First-principles data

ZnCdMg2O4 [P4/mmm, #123], +3% biaxial strain in the (001) plane / GGA-PBEsol / mean atomic volume 11 Å³ per atom
Sr [C2/m, #12] / PET-OMAD-S (machine-learned potential) / mean atomic volume 52 Å³ per atom [expt.: Sr (Fm-3m): volume = 56.32 Å³/atom (diffraction)]
CrMo2NbN4 [P2/m, #10], +0.75% uniaxial strain along [100] / GGA-PBEsol / mean atomic volume 10 Å³ per atom
Ge2Si [I4/mmm, #139] / PET-MAD-S 1.6 (machine-learned potential) / mean atomic volume 18 Å³ per atom
NiCoFe2 [P2/m, #10], -2.4% biaxial strain in the (100) plane / GGA-PBE / mean atomic volume 11 Å³ per atom
TiSrO3 [R3m, #160] / PBEsol+U (remark: doubtful) / mean atomic volume 12 Å³ per atom [expt.: TiSrO3 (Pm-3m): volume = 11.91 Å³/atom (diffraction)]
AsTaO4 [Cmmm, #65] / MACE-MPA-0 (machine-learned potential) / mean atomic volume 13 Å³ per atom
c-BN / r2SCAN+D3(BJ) / mean atomic volume 6 Å³ per atom [expt.: volume = 5.91 Å³/atom (diffraction)]
NiHoGe3 [Cmmm, #65] / GGA-PBE / mean atomic volume 18 Å³ per atom
BaSr2Cl6 [P-6], -4.5% biaxial strain in the (0001) plane / r²SCAN / mean atomic volume 25 Å³ per atom
ReW3S2Se6 [Pm, #6], +1.5% biaxial strain in the (001) plane / PBE+D3(BJ) / mean atomic volume 19 Å³ per atom
Cu4Mn4PAs3 [Amm2] / GGA-PBEsol (remark: not the ground state) / mean atomic volume 13 Å³ per atom
PtIrMo4Nb2 [Pm, #6] / r²SCAN / mean atomic volume 16 Å³ per atom
Sb2S3 [R-3m], -1.5% biaxial strain in the (0001) plane / rVV10 / mean atomic volume 25 Å³ per atom [expt.: unstrained Sb2S3 (Pnma): volume = 24.30 Å³/atom (diffraction)]
ReRh [P4/mmm] / vdW-DF-C09 / mean atomic volume 14 Å³ per atom
Hf3GeO8 [P4/mmm, #123] / r²SCAN / mean atomic volume 10 Å³ per atom
Ta4ZrC5 [R-3m, #166], at 15 GPa / MACE-MPA-0 (machine-learned potential) / mean atomic volume 11 Å³ per atom
Hg2AsCl [R3m] / PET-OMat-S (machine-learned potential) / mean atomic volume 32 Å³ per atom
CuPt [P4/mmm, #123] / DFT-LDA / mean atomic volume 13 Å³ per atom
Cd3STe2 [I4/mmm, #139] / GGA-PBE / mean atomic volume 26 Å³ per atom
Mg2SeTe [R3m, #160] / AM05 / mean atomic volume 31 Å³ per atom
RuGe [F-43m, #216] / GGA-PBEsol / mean atomic volume 20 Å³ per atom
ZrHf3O8 [P-42m, #111], +2% biaxial strain in the (001) plane / GGA-PBE / mean atomic volume 12 Å³ per atom
layered TiLiO2 / GGA-PBEsol / mean atomic volume 9 Å³ per atom
Zr2CN [Pm, #6] / r²SCAN / mean atomic volume 13 Å³ per atom
Au2CuInSn [P3m1] / CHGNet 0.3.0 (machine-learned potential) / mean atomic volume 21 Å³ per atom
LiHTa2O6 [R3, #146] / r²SCAN / mean atomic volume 10 Å³ per atom
Sn2Sb2Se5 [Cm, #8], -3% uniaxial strain along [100] / DFT-LDA / mean atomic volume 26 Å³ per atom
NiCo7Fe2 [P3m1, #156] / GGA-PBE / mean atomic volume 11 Å³ per atom
Si3C2Ge [I-4m2, #119] / PET-OMAD-S (machine-learned potential) / mean atomic volume 13 Å³ per atom
B2 AlRu [Pm-3m] / PET-OMat-S (machine-learned potential) / mean atomic volume 14 Å³ per atom [expt.: volume = 13.39 Å³/atom (diffraction)]
CsCl-type OsHf / SevenNet-0 (machine-learned potential) / mean atomic volume 17 Å³ per atom [expt.: volume = 16.99 Å³/atom (diffraction)]